DFT results

Pb3TiO5 (P4/nmm) by r2SCAN+rVV10 → calculated density 8.40 g/cc, energy relative to competing phases 117 meV per atom, E_coh 5.06 eV/atom
thallium copper zirconium sulfide (TlCuZrS3) (#63) by r²SCAN → calculated density 5.81 g/cc, energy relative to competing phases -29 meV per atom, E_coh 4.59 eV/atom
YAgSi (P-62m) by G₀W₀@r2SCAN → inelastic lifetime τ of 2 eV electrons in the G0W0 approximation 9.6 fs, mean free path for inelastic scattering of 2 eV electrons at the G0W0 level 2.9 nm, mean free path for inelastic scattering of 5 eV electrons at the G0W0 level 0.7 nm, hot-hole lifetime at 2 eV (G0W0) 7.4 fs, hot-hole inelastic mean free path λh at 2 eV from one-shot GW 2.8 nm
zirconium nickel antimonide (Zr3Ni3Sb4) (#220) by Boltzmann equation in the hybrid HSE06 → HSE06 Boltzmann-transport lattice thermal conductivity anisotropy (highest/lowest direction) at 300 K 1.00, min. principal κL (300 K, BTE, HSE06) 4.52 W/(m K), average frequency-normalised phonon broadening at 300 K at the HSE06 level 0.6 %, mean phonon thermal conductivity at 300 K from Boltzmann transport with the HSE06 hybrid functional 4.52 W/(m K) [experiment: thermal conductivity = 4.588 W/(m K) (300 K)]
cesium iridium oxide (Cs4IrO5) (#79) by r²SCAN → calculated density 5.76 g/cc, energy relative to competing phases 35 meV per atom, E_coh 3.69 eV/atom
Li7W5O16 (P1) by r2SCAN+U+rVV10 → E_form -2.19 eV/atom
Mg3ZnTe4 (P-43m) by Boltzmann equation in r2SCAN → off-diagonal fraction κOD/κL at 300 K (BTE, r2SCAN) 0.98 %, ratio of maximum to minimum directional lattice thermal conductivity at 300 K from the Boltzmann transport equation with the r2SCAN functional 1.00, lattice thermal conductivity along the least conductive direction at 300 K (BTE, r2SCAN) 11.65 W/(m K), mean relative phonon linewidth at 300 K (BTE, r2SCAN) 0.92 %, average lattice thermal conductivity at 300 K from the Boltzmann transport equation with r2SCAN 11.65 W/(m K)
rocksaline MgMoN2, temperature: 300 by HSE → κph at 300 K along the most thermally conductive direction, from the BTE at the HSE06 level 73.61 W/(m K), average isotopically pure lattice thermal conductivity at 300 K (BTE, HSE06) 73.14 W/(m K), 4ph share of the total scattering rate of heat-carrying phonons at 300 K (HSE06 phonon BTE) 1.7 %, Λ at κ_cum/κL = 0.5 (HSE06 phonon BTE, 300 K) 90.4 nm, BTE-calculated a-axis lattice thermal conductivity κL at T = 300 K at the HSE06 level 73.61 W/(m K), lattice thermal conductivity κb at 300 K from HSE06 BTE calculations 73.61 W/(m K)
bismuth scandium selenide (BiScSe3) (#11) by r2SCAN+rVV10 → volume per atom 27.4 Å³ per atom
vanadium oxide (VO) (#59) by r2SCAN, quasi-harmonic to first order → r2SCAN-calculated average linear thermal expansivity at T = 300 K 8.1 ppm/K, r²SCAN mean coefficient of linear thermal expansion (CLTE) between 300 and 1000 K 9.8 ppm/K, mode-averaged Grüneisen parameter at 300 K calculated with the r²SCAN functional 1.31, r2SCAN thermal pressure coefficient at 300 K 4.38 MPa/K
Ca4MgPb3 intermetallic (#229) by r²SCAN → E_form -0.53 eV/atom
potassium palladium arsenide (K2PdAs2) (#63) by Boltzmann equation in r2SCAN → off-diagonal fraction κOD/κL at 300 K (BTE, r2SCAN) 12.97 %, lattice thermal conductivity anisotropy κ_max/κ_min at 300 K (r2SCAN) 1.46, lowest directional κL at 300 K (r2SCAN) 0.69 W/(m K), mean fractional phonon linewidth ⟨Γ/ω⟩ at T = 300 K from r²SCAN 4.9 %, average lattice thermal conductivity at 300 K from the Boltzmann transport equation with r2SCAN 0.79 W/(m K)
Mg5Te4S (#82), temperature: 900, bands: hse06, carriers: electrons, doping: 19 by perturbation theory (r2SCAN) → optical dielectric constant (AMSET input) 4.8
FeSeO4 (#63) by HSE (remark: with a line 69% as strong at 903 cm⁻¹) → HSE06 Raman shift of the most intense line 811 cm-1
YPt4 (Imma) by GGA-PBEsol → magnetization M 0.00 Bohr magnetons per atom
HfZrMo4 intermetallic (#216) by the Boltzmann equation for a metal (on r2SCAN's electron-phonon coupling, with PBEsol's spin-orbit correction) → r2SCAN electron mean free path at 300 K, including any spin-orbit correction 10.4 nm, resistivity due to electron-phonon scattering at 300 K 12.80 uOhm cm, 300 K resistivity of 8-nm-wide square nanowires from r2SCAN, corrected for spin-orbit interaction where applicable 28.8 uOhm cm, Drude momentum relaxation time of electrons at 300 K in r2SCAN, with any spin-orbit coupling correction included 14.8 fs, ρ_max/ρ_min over directions (r2SCAN, SOC-corrected where applicable) 1.00, minimum over directions of the phonon-limited resistivity ρ at 300 K (r2SCAN, with SOC correction if any) 12.80 uOhm cm
Ca4RhIn intermetallic (#2), treated as non-magnetic by r²SCAN → volume per atom 29.7 Å³ per atom
FePt5 (Cmmm) by r²SCAN → E_form -0.22 eV/atom
In8SbAs7 (#216) by Boltzmann equation in r2SCAN → mean relative phonon linewidth at 300 K (BTE, r2SCAN) 1.10 %
GdNiGa3 intermetallic (#107) by r²SCAN → shear modulus 47 GPa, elastic modulus (E) 122 GPa
alpha-Zr(SO4)2 by r2SCAN+rVV10, without spin-orbit coupling, over all directions → electron effective mass 1.83 mₑ
K2NiF4-type Ba2RuO4 by r²SCAN (remark: the magnetic order is undecided) → magnetization M 0.29 Bohr magnetons per atom
Mg2OS (Pmmn) by Kwant, on bands from HSE06 with spin-orbit coupling (remark: or less) → peak forward tunneling current density -6 log₁₀ of A/cm², tunnelling current density under 0.3 V reverse bias -6 log₁₀ of A/cm²
FeOF (#84) by r2SCAN+U, quasi-harmonic to first order → r2SCAN+U mean linear CTE at 300 K 8.0 ppm/K, mean αL (r²SCAN+U, 300–1000 K) 9.5 ppm/K, Grüneisen γ (r²SCAN+U, 300 K) 1.11, product of volumetric thermal expansion coefficient and isothermal bulk modulus at 300 K (r2SCAN+U) 3.34 MPa/K, αa(300 K) from r2SCAN+U 7.6 ppm/K, lattice thermal expansion coefficient (1/b)(db/dT) at 300 K from r2SCAN with a Hubbard U correction 7.6 ppm/K
thallium titanium fluoride (Tl2TiF6) (#164) by r²SCAN → calculated density 6.53 g/cc, energy relative to competing phases -33 meV per atom, E_coh 4.57 eV/atom
iron aluminum germanide (Fe6AlGe) (#123) by r²SCAN → E_form -0.13 eV/atom
Ge5Te6 (#166) by r²SCAN → calculated density 6.13 g/cc, energy relative to competing phases 43 meV per atom, E_coh 3.02 eV/atom, D(EF) 0.53 per eV per atom
lanthanum yttrium oxide (LaYO3) (#73), (101) surface by r²SCAN → surface energy per unit area 1.07 J/m²
(103) BaCdAsF surface (#129) by r2SCAN+rVV10 → surface energy per unit area 0.77 J/m²
magnesium cadmium tin phosphide (MgCdSn2P4) (#82) by HSEsol → calculated bandgap energy 1.72 eV
yttrium scandium germanide (Y3Sc2Ge3) (#193) by r²SCAN → bulk modulus 80 GPa
cadmium zinc sulfide (CdZn3S4) (#31), temperature: 600, bands: hse06, carriers: holes, doping: 19 by perturbation theory (r2SCAN) → optical dielectric constant (AMSET input) 5.4